Crystal; Space group; Case; Method; Remark; Result; observed
As2 Ca1 Pd2; I4/mmm; lattice fixed to that of CaFe2As2; vdW-DF; -; density of states within about 0.2 eV of the Fermi energy 0.511 states/eV per atom; -
cubic Rb2Se; -; (001) plane strained biaxially by -1.2%; r2SCAN; -; "density 3.226 g/cm³; average nearest-neighbor distance 3.470 angstrom; d_min(Rb–first shell) 3.470 angstrom; d_max from Rb to its first coordination shell 3.470 angstrom; out-of-plane strain ε⊥ for the (001) orientation 0.971 %"; unstrained Rb2Se (cubic, Fm-3m): density = 3.16 g/cm³
Mg1 O3 Zn2; I4/mmm; [001] axis strained uniaxially by -1.5%; LDA; -; CBM effective mass 0.25 mₑ; -
In1 Na1 Se2; R-3m; -; PBE+D3; -; calculated minimum direct band gap 1.284 eV; -
P1 Ta1; I4_1md; under 2 GPa; PBE; -; calculated energy gap 0.00 eV; P1 Ta1 (I41md) at ambient pressure: band gap = 0 eV (metallic, no gap)
NbRuPtCu; P4mm; -; PBEsol; -; lowest optical phonon frequency at Γ (imaginary shown as negative) 128.6 cm-1; -
C3 V2 Zr1; I4/mmm; -; r2SCAN; -; "elastic stiffness constant C33 535.7 GPa; elastic stiffness constant C44 169.0 GPa; direction-averaged ωp 4.905 eV; basal-plane Drude plasma energy ħω_p 4.788 eV; c-axis Drude plasma frequency 5.131 eV; ρ0λ averaged over transport directions 8.668 10⁻¹⁶ Ω m²"; -
rock-salt ScS; Fm-3m; at 7.5 GPa; PBEsol; -; "density of states within about 0.2 eV of the Fermi energy 0.463 states/eV per atom; mean magnitude of the group velocity on the Fermi surface 8.012 10⁵ m/s; G_Hill 70.07 GPa; Young's modulus (Voigt–Reuss–Hill average) 180.5 GPa; elastic stiffness constant C11 353.1 GPa; elastic stiffness constant C12 36.15 GPa"; -
ScAlAs2; P-4m2; -; PBEsol; -; "hole effective mass (harmonic mean over directions) 0.844 mₑ; G_Hill 7.99 GPa; Young's modulus (Voigt–Reuss–Hill average) 23.01 GPa; elastic stiffness constant C11 96.46 GPa; elastic stiffness constant C12 34.06 GPa"; -
Li2PtAl; F-43m; -; PET-OMAD-S (machine-learned potential); without LO-TO splitting; highest phonon wavenumber at q = 0 (without LO–TO splitting) 441 cm-1; -
TiFe; Pm-3m; -; WC; -; "density of states within about 0.2 eV of the Fermi energy 0.289 states/eV per atom; mean magnitude of the group velocity on the Fermi surface 4.774 10⁵ m/s"; -
rock-salt YAs; Fm-3m; -3% biaxial strain in the (001) plane; PBEsol; -; intrinsic resistivity at 300 K 16.7 μΩ-cm; -
Al1 C2 Nb1; P3m1; -; r2SCAN; -; "density of states within about 0.2 eV of the Fermi energy 0.112 states/eV per atom; G_Hill 59.11 GPa; Young's modulus (Voigt–Reuss–Hill average) 155.8 GPa; elastic stiffness constant C11 309.6 GPa; elastic stiffness constant C12 190.0 GPa; elastic stiffness constant C13 136.0 GPa"; -
F1 Li1; -; -; PBE; -; calculated energy gap 8.92 eV; band gap = 13.6 eV (NaCl structure)
rock-salt MgSe; -; under 6 GPa; PBEsol; -; "length of lattice vector a 5.309 angstrom; density 4.584 g/cm³; average nearest-neighbor distance 2.655 angstrom; d_min(Mg–first shell) 2.655 angstrom; d_max from Mg to its first coordination shell 2.655 angstrom; relative volume change -7.537 %"; MgSe (rock salt, Fm-3m) at ambient pressure: a = 5.46 Å (300 K, X-ray diffraction), density = 4.2 g/cm³
Hf2 Mo1 N4 Ti1; I4/mmm; lattice fixed to that of Hf2ZrTiN4; PBEsol; -; density of states within about 0.2 eV of the Fermi energy 0.607 states/eV per atom; -
dolomite CaMgC2O6; -; under 9 GPa; PET-MAD-S 1.6 (machine-learned potential); -; mean atomic volume 9.8 Å³/atom; CaMgC2O6 (R-3) at ambient pressure: volume = 10.67 Å³/atom (297 K, diffraction)
La1 Rb1 S2; R-3m; -; PET-OMAD-S (machine-learned potential); without LO-TO splitting; highest phonon wavenumber at q = 0 (without LO–TO splitting) 202 cm-1; -
Ag; -; under 3 GPa; PBEsol; -; mean atomic volume 16.3 Å³/atom; Ag (Fm-3m) at ambient pressure: volume = 17.06 Å³/atom (diffraction)
bcc K; -; [110] axis strained uniaxially by -1%; PBE+D4; -; mean atomic volume 71.2 Å³/atom; unstrained K (Im-3m): volume = 75.62 Å³/atom (diffraction)
C1 Mo1 V1 W1; P3m1; -; r2SCAN; -; "ρλ perpendicular to the c-axis 6.456 10⁻¹⁶ Ω m²; ρλ figure of merit for c-axis transport 62.28 10⁻¹⁶ Ω m²"; -
Al1 Ga1 Sb2; C222; -; MS2; -; "density of states within about 0.2 eV of the Fermi energy 0.347 states/eV per atom; mean magnitude of the group velocity on the Fermi surface 10.68 10⁵ m/s"; -
Ag1 Mo3; Pm-3m; -; PBEsol; -; "density of states within about 0.2 eV of the Fermi energy 0.606 states/eV per atom; mean magnitude of the group velocity on the Fermi surface 6.322 10⁵ m/s; G_Hill 97.35 GPa; Young's modulus (Voigt–Reuss–Hill average) 257.9 GPa; elastic stiffness constant C11 303.9 GPa; elastic stiffness constant C12 215.2 GPa"; -
β′-MgAg; -; -; LDA; -; "density of states within about 0.2 eV of the Fermi energy 0.268 states/eV per atom; mean magnitude of the group velocity on the Fermi surface 12.82 10⁵ m/s"; -